DFT results

crystal  symmetry  system  functional  remark  result  measured
Cu₂CdSnSeTe₃  Cm, #8  uniaxial strain ε = -3% along [010]  r2SCAN  -  average volume per atom 28 Å³/atom  -
gamma TiAl  -  -  PBEsol  -  bulk modulus B 121 GPa  TiAl (γ, P4/mmm): bulk modulus = 111 GPa
PtTe  R-3m, #166  -  LDA  -  N(E) within ~0.2 eV of E_F 0.469 states/eV per atom; average band velocity magnitude at E_F 7.906 10⁵ m/s  -
BaVNiP₂  I-4m2, #119  -0.8% (110) biaxial strain  PBEsol  -  calculated bandgap energy 0.0 eV  -
wurtzite ZnTe  -  at a pressure of 1 GPa  HSE06  -  calculated min. direct gap 2.357 eV  ZnTe (P63mc): band gap = 2.3 eV (nanostructure, micro-photoluminescence of single nanowires at room temperature)
ordered Al₀.₂Ga₀.₈N  I4/m, #87  -  PBEsol  -  bulk modulus B 239 GPa  -
Ir₂CuZn  C2/m, #12  -  RPA@PBEsol  doubtful: it includes the strain energy of another functional's geometry  E_form -0.1 eV atom⁻¹  -
In₄Al₃As₂Bi₅  R3m, #160  -  LAK  -  calculated bandgap energy 0.0 eV  -